First-principles data

formula  space group  system  theory  remark  result  lab value
Co2Cd2N  Cmmm  -  PBEsol  not the ground state  density of states within about 0.4 eV of the Fermi level 0.969 states/eV per atom; largest spin moment on one atom 0.002 μB  -
ScAl$_{3}$B$_{2}$N$_{6}$  P3m1  -  rev-vdW-DF2  -  energy of formation -1.13 eV per atom  -
ordered Ga$_{1.5}$Al$_{0.5}$O$_{3}$  Cm  -1.5% biaxial strain in the (001) plane  PBE  -  calculated band gap 2.83 eV  Ga1.5Al0.5O3 (alloy, monoclinic beta, C2/m): band gap = 5.15 eV (film, XPS energy loss onset)
Cu2FeSnS4  I-42m  -  r²SCAN  doubtful: it includes the strain energy of another functional's geometry  energy of formation -0.49 eV per atom  formation enthalpy = -417.3 kJ/mol (298.15 K, calorimetry of reaction from binary sulfides)
tetragonal tungstia  P4/nmm  -3% biaxial strain in the (001) plane  r²SCAN  -  calculated band gap 0.89 eV  WO3 (P21/c): band gap = 2.8 eV (n-type)
Y$_{2}$O$_{3}$ (yttrium sesquioxide)  R$\bar{3}$c  -  PBE  -  calculated band gap 4.57 eV  Y2O3 (cubic, Ia-3): band gap = 5.6 eV
Cu$_{2}$FeSnSe$_{4}$ (copper iron tin selenide)  I$\bar{4}$2m  -  SevenNet-l3i5 (machine-learned potential)  -  volume 23.5 Å³ per atom  -
PtPdTe$_{2}$S$_{2}$  Pm  -  rev-vdW-DF2  -  volume 20.7 Å³ per atom  -